DFT results

At the MACE-MPA-0 (machine-learned potential) level, Mo11Co in Immm (remark: without LO-TO splitting) shows a highest zone-center phonon frequency of 233 cm-1.
At the DFT-PBEsol level, CuKSe in P4/nmm (remark: doubtful: the gap is so narrow that the bands may be inverted) shows a hole mass (harmonic mean over directions) of 0.228 m_e.
At the DFT-r2SCAN level, OsRu3Te4Se4 in C2/m shows a shortest distance from Os to its first shell of neighbours of 2.502 Å and a longest distance from Os to its first shell of neighbours of 2.608 Å.
According to rSCAN, HfWS2Te2 in P-3m1 (fixed WMoS2Te2 cell) has a density of states within about 0.4 eV of the Fermi level of 0.484 states/eV per atom.
According to MS0, RhCdF6 in R-3 has a largest spin moment on one atom of 0.765 μB.
According to SevenNet-0 (machine-learned potential), L12 Ni3Sn in Pm-3m has a shear modulus (Hill average) of 53.17 GPa, a Young's modulus (Hill average) of 144.6 GPa, an elastic constant C11 of 226.6 GPa, an elastic constant C12 of 145.2 GPa, an elastic constant C44 of 63.59 GPa and a Poisson's ratio (Hill average) of 0.360.
At the r2SCAN+rVV10 level, CrW5Ta in Fmm2 shows a density of states within about 0.2 eV of the Fermi level of 0.440 states/eV per atom.
At the r2SCAN50 level, Zr3PtS6Se2 in R-3m (+1.6% uniaxial deformation along [0001]) shows a calculated smallest direct gap of 3.546 eV.
At the PET-MAD-S 1.6 (machine-learned potential) level, La3Ni2S6 in I4/mmm shows an elastic constant C44 of 21.96 GPa, a Poisson's ratio (Hill average) of 0.325, a longitudinal speed of sound in a polycrystal of 4.764 km/s, a transverse speed of sound in a polycrystal of 2.425 km/s and an elastic Debye temperature of 289.5 K.
At the PET-OMat-S+D3(BJ) (machine-learned potential) level, elemental chlorine in Cmce (pressurized to 6 GPa) (remark: without LO-TO splitting) shows a highest zone-center phonon frequency of 467 cm-1. Measurements on Cl (Cmce) at ambient pressure find a highest zone-centre phonon of 539 cm⁻¹ (Raman spectroscopy).
According to DFT-HSE06, WV3C4 in P4/mmm has a calculated band gap of 0.00 eV.
According to DFT-PBEsol, Mg3S2Te in P63mc has a lowest optical phonon at the zone centre (negative if imaginary) of 25.85 cm⁻¹, a mean electronic relative permittivity of 4.785 and a long-wavelength refractive index (mean over directions) of 2.187.